crystal	space group	case	lab value	functional	cell volume per atom [A^3/atom]
Hf12MgN6S12	#12	NM calculation	-	r2SCAN meta-GGA	17
α-O4SnW	-	-	volume 13.65 Å³/atom (diffraction)	DFT-LDA	13
NO4Y	#12	-	-	HSE06+D3	13
PbPt35S36	#25	-	-	r2SCANh	19
Ag2MgPt5	#10	-	-	r2SCAN meta-GGA	16
B2HfMgO6	#148	-	-	r2SCAN meta-GGA	10
H16Ru3Sr5	#160	-	-	r2SCAN meta-GGA	12
B3C3N2	#187	-	-	r2SCAN meta-GGA	10
CaSe5Sn2	#63	-	-	r2SCAN+rVV10	25
As3Ga2InTeZn	#7	-	-	r2SCAN+rVV10	25
AuSc16Se32Sr7	#12	-	-	HSEsol	26
CaS2Sn	#11	-	-	HSE06+D3	23
Nb3Ni5O12	#146	-	-	r2SCAN meta-GGA	11
SSeTi	#11	-	-	r2SCAN+rVV10	21
CsCl-type PtSc	-	-	volume 17.45 Å³/atom (diffraction)	DFT (PBEsol)	17
CaKO5Re	#63	-	-	r2SCAN meta-GGA	16